Compound & Space group & Case & Method & Remark & Computed bandgap energy [eV] & expt. \\
\hline
m-GaTe & - & - & PBE & - & 1.25 & band gap = 1.65 eV (room-temperature photoluminescence peak) \\
zinc-blende CuCl & No. 216 & - & PBE0 & - & 3.07 & band gap = 3.3 eV (approximate) \\
BiSbTeSe2 & R3m & - & RPBE & it relaxed far from the starting structure & 0.75 & BiSbTeSe2 (alloy, R-3m): band gap = 0.26 eV (5 K, onset of infrared transmittance) \\
AgPd(IO3)3 & P-1 & on the r2SCAN structure & G₀W₀@HSE06 & - & 4.22 & - \\